{"compound": "trigonal Pt4SSe6Te", "space_group": "#156", "method": "r2SCAN+D3(BJ)", "cell volume per atom [Å³ per atom]": 21}
{"compound": "SrGeH6", "space_group": "Fm-3m", "method": "HSE06", "cell volume per atom [Å³ per atom]": 16}
{"compound": "hexagonal PtCo5", "space_group": "#189", "method": "PET-OMat-S (machine-learned potential)", "cell volume per atom [Å³ per atom]": 12}
{"compound": "trigonal Ge4Si7C", "space_group": "#156", "system": "-1.5% isotropic strain within the (0001) plane", "method": "PET-MAD-S 1.6 (machine-learned potential)", "cell volume per atom [Å³ per atom]": 19}
{"compound": "tetragonal CaPdGa2Ge", "space_group": "#107", "method": "r2SCAN", "cell volume per atom [Å³ per atom]": 19}
{"compound": "YbAu2", "space_group": "P6/mmm", "method": "LAK", "cell volume per atom [Å³ per atom]": 23, "lab value": "YbAu2 (I4/mmm): volume = 19.54 Å³/atom (diffraction)"}
{"compound": "hexagonal RbGeBi", "space_group": "#186", "method": "r2SCAN", "cell volume per atom [Å³ per atom]": 36}
{"compound": "tetragonal NOClF4", "space_group": "#108", "method": "PET-MAD-S 1.6+D3(BJ) (machine-learned potential)", "cell volume per atom [Å³ per atom]": 14}